DFT (r2SCAN) gives the (20-1) facet of ordered GaTa0.125Nb0.875O4 (Cm, #8) a surface energy of 0.8 J/m2. HSE06+D3 gives HgAu2SnTe2Se2 (C2, #5) a computed band gap of 1.5 eV. DFT (r2SCAN) gives larnite (dicalcium silicate) a volume of 12 Å³/atom. Experiment gives it a volume of 12.32 Å³/atom (diffraction). DFT (r2SCAN) predicts that Ti2SnO6 (titanium tin oxide) (P-31m, #162) has a shear modulus of 119 GPa and a Young's modulus of 303 GPa. DFT (PBEsol) gives oxygen in an interstitial position in WC-type vanadium nitride a binding energy of one added O atom of -2.24 eV, a volume that one added O atom takes up of 10.2 Å³ and a change of the cell's net moment with one O atom added of 0.00 μB. DFT (r2SCAN) gives Li3La2(BO3)3 (P21/c, #14) a density of 4.33 g/cm³, an energy above competing phases of 4 meV/atom and a cohesive energy of 6.30 eV/atom. r2SCAN+rVV10 gives the (1-10) facet of SbTe2F6 (P-1, #2) a surface energy of 0.2 J/m2. HSE06+D3 predicts that wurtzite cadmium selenide (P63mc, #186) has a volume of 28 Å³/atom. Measurements on it find a volume of 28.05 Å³/atom (diffraction). r2SCAN+rVV10 predicts that Hf6N5 (hafnium nitride) (C2/m, #12) has a bulk modulus of 255 GPa. DFT (r2SCAN) gives the (11-26) facet of intermetallic ErTi2Fe9 (R-3m, #166) a work function of 4.0 eV. DFT (r2SCAN) predicts that aluminum in an interstitial position in intermetallic EuMgPd (Pnma, #62) (remark: with one Pd atom pushed out of its site) has a voltage for one added Al atom of -0.43 V and a volume that one added Al atom takes up of 31.1 Å³. r2SCANh gives ordered Bi2Hf0.125Zr0.875O5 (Cm, #8) a formation energy of -2.1 eV/atom. DFT (r2SCAN) predicts that the (100) facet of rocksalt dysprosium phosphide has a work function of 4.1 eV. hybrid DFT (HSE06) predicts that La15YMo8O48 (lanthanum yttrium molybdenum oxide) (Cm, #8) has a volume of 16 Å³/atom. DFT (r2SCAN) gives intermetallic LaRhSn (P-62m, #189) a density of 8.66 g/cm³, an energy above competing phases of -56 meV/atom, a cohesive energy of 5.15 eV/atom and a states at Fermi level of 0.83 per eV per atom. DFT (r2SCAN) predicts that Fe2Zn (P-3m1) has a volume of 12 Å³/atom.